Simulation summary

Q: What does DFT-HSE06 give for an Al dopant on a Cd site (site 1 of 3) in orthorhombic Cd<sub>4</sub>S<sub>3</sub>Se (space group Pmn2<sub>1</sub>) (sublattice concentration 1/16)?
A: The calculated widest gap near the Fermi level is 1.950 eV and the calculated gap between filled and empty levels is 0.000 eV.

Q: What does HSE12s give for a neutral Cu vacancy (site 1 of 2) in monoclinic Pd<sub>2</sub>Cu<sub>3</sub> (space group C2/m) (supercell size: 30 atoms)?
A: The density of states within about 0.4 eV of the Fermi level is 0.194 states/eV per atom.

Q: What does DFT (LDA) give for a Hg dopant on an Al site (site 3 of 3) in orthorhombic La<sub>2</sub>CoAl<sub>8</sub> (space group Cmmm) (sublattice concentration 1/24)?
A: The density of states within about 0.4 eV of the Fermi level is 0.382 states/eV per atom.

Q: What does DD-RSH-CAM give for a neutral Tl vacancy in monoclinic LiTl<sub>2</sub>SbCl<sub>6</sub> (space group C2/m) (supercell size: 30 atoms)?
A: The calculated widest gap near the Fermi level is 2.462 eV, the calculated gap between filled and empty levels is 1.812 eV, the net spin moment of the cell is 1 μB and the largest spin moment on one atom is 0.217 μB.

Task: estimate the r2SCAN+SOC result for the (10-11) surface of ZrTa2Ir2Ga2 (space group R-3m) (7.4 Å film) (remark: doubtful: it includes the strain energy of another functional's geometry).
Answer: surface energy 2.33 J/m²

Task: estimate the DFT-HSE06 result for Cl substituting for O in Hf2O (space group Pnnm) (1 in 8).
Answer: density of states within about 0.4 eV of the Fermi level 0.250 states/eV per atom

Q: What does r2SCAN+rVV10 give for a Ga dopant on a Si site (next to 4 Mn and 1 Si) in tetragonal MnFeSi<sub>4</sub> (space group P4/mmm) (sublattice concentration 1/36) (remark: doubtful: it includes the strain energy of another functional's geometry)?
A: The substitution energy is 0.16 eV.

Q: What does SevenNet-l3i5 (machine-learned potential) give for Ta6RhSb (space group P-4m2)?
A: The volume is 18.1 Å³ per atom.

Task: estimate the DFT-r2SCAN result for monoclinic RbAuBr<sub>4</sub> (space group P2<sub>1</sub>/c).
Answer: volume 34.6 Å³ per atom
Experimentally, RbAuBr4 (P21/c) has a volume of 33.87 Å³/atom (diffraction).

Q: What does DFT-HSE06 give for a neutral P vacancy (site 5 of 5) in Ba2P7Br (space group P21/m) (40-atom cell)?
A: The calculated gap between filled and empty levels is 0.812 eV, the net spin moment of the cell is 1 μB and the largest spin moment on one atom is 0.179 μB.

Task: estimate the HISS result for a (010)-oriented monoclinic BaV<sub>2</sub>O<sub>6</sub> surface (space group C2/m) (3.7 Å slab).
Answer: electron affinity 3.67 eV

Task: estimate the DFT-r2SCAN result for orthorhombic CuBiSF<sub>2</sub> (space group Cmcm).
Answer: hole mass (harmonic mean over directions) 0.795 m_e

Task: estimate the MEAM (force field) result for cubic CoNi<sub>3</sub>Mn<sub>4</sub> (space group Im-3m).
Answer: volume 11.6 Å³ per atom

Q: What does DFT-HSE06 give for TiRu6Si5 (space group Cmmm)?
A: The calculated band gap is 0.00 eV.

Task: estimate the DFT-HSE06 result for Zr substituting for Ti (site 2 of 2) in Ti3GaO (space group Cmcm) (1 in 18).
Answer: substitution energy 0.31 eV

Q: What does PET-OMat-S (machine-learned potential) give for a neutral Se vacancy (next to 3 Cd and 1 Zn) in orthorhombic Cd<sub>3</sub>Zn<sub>2</sub>Se<sub>4</sub>Te (space group Imm2) (30-atom simulation cell, with respect to the elemental phases)?
A: The defect formation energy is 2.52 eV.

Task: estimate the DFT-PBEsol result for the neutral F self-interstitial in rhombohedral RbAuF<sub>6</sub> (space group R-3) (24-atom simulation cell, with respect to the elemental phases).
Answer: defect formation energy 1.03 eV

Task: estimate the DFT-HSE06 result for a neutral O vacancy in hexagonal CaPdO<sub>3</sub> (space group P6<sub>3</sub>22) (30-atom simulation cell, with respect to the elemental phases) (remark: doubtful: it includes the strain energy of another functional's geometry).
Answer: defect formation energy 2.09 eV

Q: What does DFT (LDA) give for a (001)-oriented orthorhombic BaCuSn<sub>2</sub> surface (space group Cmcm) (9.2 Å slab) (remark: doubtful: it includes the strain energy of another functional's geometry)?
A: The surface energy is 0.87 J/m².

Q: What does DFT-PBEsol give for tetragonal Co<sub>5</sub>Si (space group P4/mmm)?
A: The elastic constant C13 is 219.0 GPa, the elastic constant C33 is 302.0 GPa, the elastic constant C44 is 174.3 GPa, the largest spin moment on one atom is 1.744 μB, the Poisson's ratio (Hill average) is 0.305 and the longitudinal speed of sound in a polycrystal is 6.665 km/s.

Task: estimate the r2SCAN+SOC result for a Cu dopant on an Au site in hexagonal Au<sub>2</sub>ZnGa<sub>2</sub> (space group P6<sub>3</sub>/mmc) (sublattice concentration 1/12).
Answer: substitution energy 0.65 eV

Task: estimate the BEEF-vdW result for orthorhombic Rb<sub>2</sub>MnSe<sub>2</sub> (space group Ibam) (remark: not the ground state).
Answer: largest spin moment on one atom 4.282 μB

Q: What does DFT-PBEsol give for a thin film exposing the (100) face of CoPt<sub>2</sub>Ni (thickness ≈ 9 Å, indexed as {110} in the underlying tetragonal cell, Pd substituted for the outermost Pt)?
A: The net moment is 0.86 μB per atom.

Q: What does r2SCAN+SOC give for tetragonal Li<sub>4</sub>UO<sub>5</sub> (space group I4/m)?
A: The calculated band gap is 2.00 eV.